Simulation summary

TiTaGe2Si2 in C2, (100) surface, 6.4 Å thick film; DFT (r2SCAN); workfunction: 4.33 eV
Pb2SnSe3 in Immm, (100) surface, 10.7 Å thick film; r2SCAN+rVV10; workfunction: 4.17 eV
omega-Ti, (0001) surface, 6.5 Å thick film; DFT (r2SCAN); workfunction: 3.38 eV [expt.: Ti (hcp, P63/mmc): work function = 4.45 eV ((0001) face)]
AgAl in R-3m, (11-20) surface, 4.4 Å thick film; optB88-vdW; workfunction: 4.68 eV
NaCrSSe in R3m, (11-20) surface, 5.5 Å thick film; DFT (PBE); workfunction: 4.06 eV
Cs, thin film exposing the (110) face, ~8 Å thick, outermost Cs replaced by Ba; PBE+SOC; workfunction: 0.72 eV
WC-type NbN, (11-20) surface, 5.9 Å thick film; DFT (PBEsol); workfunction: 4.07 eV [expt.: NbN (phase not stated): work function = 3.92 eV]
TiPtSe2Te2 in P3m1, nanosheet, number of layers: 1; rVV10+SOC (remark: doubtful); workfunction: 5.04 eV
AgIn in P-6m2, (11-20) surface, 9.5 Å thick film; DFT (PBE); workfunction: 3.99 eV
Co4SiGe3 in Cm, (010) surface, 5.5 Å thick film; DFT (r2SCAN); workfunction: 4.82 eV
IrCuAl2 in Cmme, (110) surface, 6.5 Å thick film; DFT (PBE); workfunction: 4.75 eV
Co2NiSi6 in P-3m1, (10-10) surface, 6.5 Å film; DFT (LDA); workfunction: 4.93 eV
NbAs2 in C2/m, (100) surface, 8.2 Å film; DFT (LDA); workfunction: 4.89 eV
InSe in Pnnm, (010) surface, 22.2 Å film; HSEsol (remark: doubtful: the k-mesh, or the interpolation on it, may be too coarse); workfunction: 4.77 eV [expt.: InSe (R3m): work function = 4.5 eV ((001) face, XPS secondary-electron cutoff)]
Nb2W5 in C2/m, (001) surface, 5.2 Å thick film; DFT (PBEsol); workfunction: 4.11 eV
W, thin film exposing the (110) face, ~11 Å thick, outermost W replaced by Ag; optB86b-vdW; workfunction: 4.80 eV
RuCoSi2 in P2_1, (100) surface, 9.2 Å thick film; DFT (r2SCAN) (remark: doubtful); workfunction: 4.45 eV
TiFeS2 in P-3m1, (10-10) surface, 5.8 Å thick film; vdW-DF2 (remark: doubtful); workfunction: 4.69 eV
TiWNi4 in C2/m, (100) surface, 15.4 Å thick film; DFT (PBEsol); workfunction: 4.98 eV
TiO2, thin film exposing the (100) face, ~9 Å thick, outermost O replaced by Se; DFT (PBEsol); workfunction: 5.46 eV
C14 SrMg2, (10-10) surface, 5.6 Å thick film; DFT (PBE); workfunction: 2.71 eV
CaN2 in I4/mmm, (100) surface, 8.9 Å film; DFT (LDA); workfunction: 2.89 eV
GeSb2Te4 in R-3m, (10-11) surface, 3.7 Å thick film; DFT (PBEsol); workfunction: 4.89 eV
MgZn, thin film exposing the (100) face, ~8 Å thick ({11-20} of the parent hexagonal lattice), outermost Mg replaced by Cd; DFT (PBE); workfunction: 4.03 eV